{"compound": "trigonal In2GaAs2Sb", "space_group": "P3m1", "method": "DFT (PBEsol)", "near-Fermi-level density of states (DOS, window half-width ≈ 0.4 eV) [states/eV per atom]": 0.078}
{"compound": "orthorhombic WMoGeSi3", "space_group": "Amm2", "system": "(010) facet, 6.9 Å film", "method": "r2SCAN meta-GGA", "surface energy [J/m^2]": 2.21}
{"compound": "monoclinic Sn2ZnO3", "space_group": "C2/m", "system": "(100) facet, 8.9 Å film", "method": "r2SCAN meta-GGA", "mean distance to the closest neighbouring atom [angstrom]": 2.045, "distance between the top and bottom atomic planes of the slab [angstrom]": 7.663, "minimum interatomic distance [angstrom]": 1.963}
{"compound": "trigonal Mg3Li2Au", "space_group": "P-3m1", "method": "SevenNet-0 (machine-learned potential)", "cell volume per atom [Å³ per atom]": 18.4}
{"compound": "rhombohedral CdHgTe2", "space_group": "R3m", "system": "(11-20) facet, 4.6 Å film", "method": "HSE06 hybrid DFT", "E_vac − E_CBM [eV]": 3.29}
{"compound": "tetragonal SrCaPb2Ti4O12", "space_group": "I4/mmm", "method": "r2SCAN meta-GGA", "cell volume per atom [Å³ per atom]": 11.9}
{"compound": "α-Pt2Si", "system": "(100) facet, 3.9 Å film", "method": "DFT (PBE)", "remark": "doubtful: it includes the strain energy of another functional's geometry", "surface energy [J/m^2]": 1.45}
{"compound": "orthorhombic WMo3S8", "space_group": "Pmm2", "system": "neutral antisite molybdenum on the sulfur sublattice (Mo_{S}) (site 3 of 4), 24-atom cell", "method": "r²SCAN+rVV10", "total spin magnetic moment of the cell [μB]": 2, "largest atomic spin magnetic moment [μB]": 1.882}
{"compound": "rhombohedral Ge2BiSbTe5", "space_group": "R3m", "system": "neutral vacancy on the germanium sublattice (V_{Ge}) (site 2 of 2), 36-atom cell", "method": "r²SCAN+rVV10", "mean outward NN displacement Δr around the defect [angstrom]": 0.055, "greatest distance moved by any host atom [angstrom]": 0.340}
{"compound": "tetragonal Cd3F2Br4", "space_group": "I4/mmm", "method": "PET-MAD-S 1.6 (machine-learned potential)", "cell volume per atom [Å³ per atom]": 30.1}
{"compound": "InAlPAs", "space_group": "R3m", "system": "(11-20) surface, 10.1 Å film", "method": "PBE+rVV10L", "calculated min. direct gap [eV]": 1.285}
{"compound": "monoclinic HfPtS4", "space_group": "C2/m", "system": "2D sheet, 1 layer", "method": "HSE06@PBE", "E_vac − E_CBM [eV]": 4.95}
{"compound": "3C-SiC", "space_group": "F-43m", "method": "PET-OMat-S+D3(BJ) (machine-learned potential)", "cell volume per atom [Å³ per atom]": 10.3, "measured": "volume = 10.35 Å³/atom (diffraction)"}
{"compound": "orthorhombic CuTeBr", "space_group": "Fddd", "method": "SevenNet-0+D3(BJ) (machine-learned potential)", "cell volume per atom [Å³ per atom]": 25.1}
{"compound": "trigonal GaAl2PAs2", "space_group": "P3m1", "system": "neutral antisite aluminum on the phosphorus sublattice (Al_{P}), 24-atom cell, from the pure elements", "method": "WC", "remark": "doubtful: it includes the strain energy of another functional's geometry", "defect formation enthalpy ΔHf [eV]": 3.68}
{"compound": "InAlAsSb", "space_group": "P3m1", "system": "(11-20) surface, 6.4 Å film", "method": "DFT (PBEsol)", "VBM depth below vacuum [eV]": 4.98}
{"compound": "fluorite-type PtSn2", "space_group": "Fm-3m", "system": "(111) facet, 3.7 Å film", "method": "WC", "work function Φ [eV]": 4.03}
{"compound": "monoclinic K4Na2Al2AsP3", "space_group": "Cm", "method": "PET-OMat-S (machine-learned potential)", "isotropic aggregate VS [km s⁻¹]": 2.657, "θD from elastic constants [K]": 294.0}
{"compound": "rhombohedral V2MnGaO6", "space_group": "R3", "method": "DFT (PBEsol)", "net spin moment [μ_B/atom]": 0.80}
{"compound": "anti-rutile Ti2N", "system": "(100) facet, 5.0 Å film", "method": "DFT (PBE)", "near-Fermi-level density of states (DOS, window half-width ≈ 0.2 eV) [states/eV per atom]": 1.523}
{"compound": "GaAs", "method": "HSEsol", "calculated bandgap [eV]": 0.93, "measured": "band gap = 1.42 eV (zincblende, 300 K, spectroscopic ellipsometry)"}
{"compound": "orthorhombic GeS", "space_group": "Pnma", "system": "2D sheet, 2 layers", "method": "rev-vdW-DF2", "E_vac − E_CBM [eV]": 3.68, "measured": "GeS (Pnma): electron affinity = 4.11 eV (photoemission ionisation energy minus band gap)"}
{"compound": "Ge3Si3N8", "space_group": "P-6", "system": "neutral Si vacancy, 28-atom cell", "method": "DFT (PBEsol)", "remark": "doubtful: the moment doesn't fit the electron count, so bands are partly filled on this k-mesh", "total spin magnetic moment of the cell [μB]": 3.405, "largest atomic spin magnetic moment [μB]": 0.659}
{"compound": "B2PN", "system": "sheet", "method": "DFT-LDA", "average in-plane Young's modulus of the sheet [N/m]": 182.7}
{"compound": "orthorhombic WCr2Si6", "space_group": "C222", "system": "(001) facet, 12.8 Å film", "method": "PET-OMat-S (machine-learned potential)", "surface energy [J/m^2]": 1.63}
{"compound": "BaCuCoAs2", "space_group": "I-4m2", "system": "(100) surface, 6.2 Å film", "method": "DFT (PBE)", "mean distance to the closest neighbouring atom [angstrom]": 2.527, "distance between the top and bottom atomic planes of the slab [angstrom]": 4.795, "minimum interatomic distance [angstrom]": 2.263}
{"compound": "tetragonal Cu2HgBr4", "space_group": "I-42m", "system": "bismuth replacing mercury (Bi_{Hg}), 1 in 5", "method": "r²SCAN+D4", "remark": "doubtful: it includes the strain energy of another functional's geometry", "ΔE_sub [eV]": 0.96}
{"compound": "wurtzite InP", "space_group": "P63mc", "system": "(10-10) surface, 10.8 Å film", "method": "PBEsol+D3", "VBM depth below vacuum [eV]": 5.26, "measured": "InP (F-43m): ionisation energy = 5.7 eV (sum of gap and electron affinity)"}
{"compound": "orthorhombic GaAl3PAs3", "space_group": "Amm2", "method": "DFT (PBE)", "formation energy per atom [eV/atom]": -0.48}
{"compound": "TaNbCN", "space_group": "P3m1", "system": "H substituting for N, 25% H", "method": "DFT (PBE)", "a-axis lattice constant [angstrom]": 3.003, "c lattice constant [angstrom]": 5.792, "mean distance between the dopant and its 6 nearest neighbours [angstrom]": 2.304, "ΔV_atom/V_atom [%]": 0.560}
{"compound": "LiMgAg2", "space_group": "P4/mmm", "method": "r2SCAN meta-GGA", "near-Fermi-level density of states (DOS, window half-width ≈ 0.4 eV) [states/eV per atom]": 0.326, "max. Γ phonon freq. (computed cell) [cm^-1]": 327.8}
{"compound": "monoclinic Si7Ge", "space_group": "Cm", "system": "indium replacing germanium (In_{Ge}), 1 in 4", "method": "DFT (PBE)", "a-axis lattice constant [angstrom]": 14.56, "lattice constant b [angstrom]": 3.866, "c lattice constant [angstrom]": 6.757, "mean distance between the dopant and its 4 nearest neighbours [angstrom]": 2.544, "ΔV_atom/V_atom [%]": 1.403}